crystal  space group  system  method  result  experiment
TiWTaAl  F4̄3m  -  DFT (PBEsol)  G_H 58.31 GPa; modulus of elasticity (Hill average) 158.6 GPa; c11 228.4 GPa; c12 169.3 GPa; c44 91.65 GPa; polycrystalline Poisson's ratio ν (Hill average) 0.360  -
Mg₂AgPdSb₂  P4̄m2  -  PET-OMAD-S (machine-learned potential)  G_H 25.77 GPa; modulus of elasticity (Hill average) 68.71 GPa; frequency of the highest optical mode at Γ in the computed cell 224.9 cm^-1; excess enthalpy over a mechanical mixture of F4̄3m MgPdSb and F4̄3m MgAgSb -5.418 meV/atom; polycrystalline Poisson's ratio ν (Hill average) 0.333; polycrystalline longitudinal elastic wave velocity v_l 3.972 km/s  -
2H-SnS2  P-3m1  at 1.5 GPa  PBE+D3(BJ)  G_H 28.15 GPa; modulus of elasticity (Hill average) 70.83 GPa; c11 138.1 GPa; c12 39.54 GPa; c13 24.78 GPa  -
rock-salt RbCl  Fm-3m  -  DFT (PBEsol)  G_H 8.39 GPa; modulus of elasticity (Hill average) 21.55 GPa; c11 38.95 GPa; c12 5.41 GPa; c44 5.07 GPa; polycrystalline Poisson's ratio ν (Hill average) 0.283  shear modulus = 7.75 GPa (rock salt, 298 K, Hill average of single-crystal elastic constants, ultrasonic pulse), Young's modulus = 19.73 GPa (NaCl structure, polycrystal, 298 K, Voigt-Reuss-Hill average of single-crystal constants, from single-crystal elastic constants), C11 = 36.45 GPa (rock salt, single crystal), C12 = 6.1 GPa (rock salt, single crystal), C44 = 4.68 GPa, Poisson's ratio = 0.299 (rock salt, 298 K, Hill average from single-crystal stiffnesses, ultrasonic pulse)
LiAsH6  R-3  -  DFT (PBEsol)  G_H 12.06 GPa; modulus of elasticity (Hill average) 30.51 GPa; c11 38.39 GPa; c12 10.03 GPa; c13 15.12 GPa; c33 37.55 GPa  -
L12 AuPd3  Pm-3m  -  PET-OMAD-S (machine-learned potential)  G_H 39.98 GPa; modulus of elasticity (Hill average) 111.4 GPa; c11 201.1 GPa; c12 158.9 GPa; c44 61.25 GPa; polycrystalline Poisson's ratio ν (Hill average) 0.393  -
HfSiS  P4/nmm  -  PET-OMAD-S (machine-learned potential)  G_H 86.90 GPa; modulus of elasticity (Hill average) 215.0 GPa; c11 243.3 GPa; c12 96.67 GPa; c13 78.63 GPa; c33 234.4 GPa  -
TiPtSi  Pnma  -  PET-OMAD-S (machine-learned potential)  G_H 89.64 GPa; modulus of elasticity (Hill average) 231.9 GPa; polycrystalline Poisson's ratio ν (Hill average) 0.293; polycrystalline longitudinal elastic wave velocity v_l 5.450 km/s; S-wave velocity of the polycrystalline material 2.947 km/s; θ_D from the mean sound velocity 401.2 K  -